Calculated properties

Compound  Space group  System  Theory  Remark  Result  observed
Zr2Ti3N5  R-3m  -  DFT (LDA)  -  density 6.518 g/cm³; mean distance to the nearest neighbour 2.140 Å; lattice constant a 3.058 Å; lattice constant c 37.38 Å; mean distance from the Ti site to its 6 nearest neighbours 2.118 Å  -
AlYBN3  Cmcm  -  rev-vdW-DF2  -  hole mass (harmonic mean over directions) 0.894 m_e  -
SrKI3  P4/mbm  -  PET-OMAD-S (machine-learned potential)  -  formation energy -1.71 eV/atom  -
NbNaSe2  P6_3/mmc  (0001)-plane biaxial strain: +2.4%, cell clamped out of plane  DFT (LDA)  -  hole mass (harmonic mean over directions) 0.723 m_e  -
InGaNAs  P3m1  +2.4% uniaxial strain along [1-100]  AM05  -  density of states at the Fermi level 0.303 states/eV per atom; energy relative to the unstrained cell 0.905 meV/atom; uniaxial stress, positive in tension 0.627 GPa  -
Lu4CoNi2  P-3  -  DFT (PBE)  -  volume 20.0 Å³/atom  -
SnZrSr2O6  I4/m  -  rigid-ion Morse (force field)  -  volume 13.7 Å³/atom  -
Mo2S2SeTe  P3m1  (0001)-plane biaxial strain: +2.4%, cell clamped out of plane  PBE+D3(BJ)  -  mean distance to the nearest neighbour 2.516 Å; shortest distance from Te to its first shell of neighbours 2.701 Å; longest distance from Te to its first shell of neighbours 2.701 Å  -
B4NPAs2  Pmm2  -  GFN1-xTB (tight binding)  -  volume 14.4 Å³/atom  -
WReS4  P21/m  at 2 GPa  DFT (LDA)  -  density of states within about 0.4 eV of the Fermi level 0.337 states/eV per atom  -
YGa5N6  Cm  -  GFN1-xTB (tight binding)  -  volume 12.7 Å³/atom  -
HfTiB2  P21/m  -  PET-OMat-S (machine-learned potential)  -  volume 11.9 Å³/atom  -
MoWS4  R3m  +1.5% uniaxial deformation along [1-100]  PBE+D3(BJ)  doubtful  mean electron effective mass 0.67 m_e  -
SnGe2O6  C2/c  -  DFT (PBEsol)  -  shortest distance from Sn to its first shell of neighbours 1.990 Å; longest distance from Sn to its first shell of neighbours 2.142 Å  -
Al2GaIn2N5  R3m  -  DFT (LDA)  -  formation energy -0.85 eV/atom  -
TaVSe5  I4mm  at 2 GPa  DFT (PBE)  -  volume 35.7 Å³/atom  -
PbSi  I-4m2  -  DFT (PBE)  -  density of states within about 0.2 eV of the Fermi level 0.488 states/eV per atom; mean Fermi velocity 11.53 10⁵ m/s  -
HgCd3Te2Se2  Pm  -  PET-OMAD-S (machine-learned potential)  -  bulk modulus 45 GPa  -
α-tungsten diphosphide  -  (010) plane strained biaxially by -0.5%  DFT (PBEsol)  -  lattice constant a 8.425 Å; lattice constant b 3.161 Å; lattice constant c 7.415 Å; density 9.473 g/cm³; mean distance to the nearest neighbour 2.373 Å; shortest distance from W to its first shell of neighbours 2.447 Å  WP2 (alpha, monoclinic OsGe2-type, C2/m): a = 8.49, b = 3.162, c = 7.456 Å (single crystal, single-crystal X-ray diffraction, on the paper's own axes); unstrained WP2 (α, C2/m): density 9.3 g/cm³
Sn2ZrTiO6  Amm2  -  rSCAN  doubtful: it includes the strain energy of another functional's geometry  formation energy -2.57 eV/atom  -
InSc5N6  C2/m  (001) plane strained biaxially by -1.6%  DFT (PBE)  -  calculated band gap 0.61 eV  -
ReVMo2S8  Pmm2  -  DFT (LDA)  -  volume 16.2 Å³/atom  -
Hf3GeO8  P-43m  -  DFT (PBEsol)  -  volume 10.6 Å³/atom  -
In6PAs5  P3m1  -  SevenNet-l3i5 (machine-learned potential)  -  bulk modulus 50 GPa  -
silicon-III  -  -  PET-MAD-S 1.6 (machine-learned potential)  without LO-TO splitting  highest zone-center phonon frequency 453 cm-1  Si (diamond cubic, Fd-3m): highest zone-centre phonon 520 cm⁻¹ (single crystal, micro-Raman)
Zn3CdO4  Cm  uniaxial ε_[100] = +2%, ε⊥ = 0  GLLB-SC  -  hole mass (harmonic mean over directions) 0.604 m_e  -
CdLi6Cl8  Fm-3m  -  DFT (LDA)  doubtful  hole mass (harmonic mean over directions) 1.229 m_e  -
Ga2PAs  Cm  (001) plane strained biaxially by +3%  PET-OMAD-S (machine-learned potential)  -  volume 22.1 Å³/atom  -
rock-salt ZrC  Fm-3m  -  DFT (r2SCAN)  -  volume 13.1 Å³/atom  volume 12.98 Å³/atom (298 K, diffraction)
PdAu  R-3m  +1.5% biaxial strain in the (10-10) plane  EAM (force field)  -  volume 16.0 Å³/atom  -
SnSiO4  I-4  -  DFT (PBE)  doubtful  hole mass (harmonic mean over directions) 5.001 m_e  -
Ti6CN5  P2/m  -  WC  -  density of states within about 0.4 eV of the Fermi level 0.381 states/eV per atom  -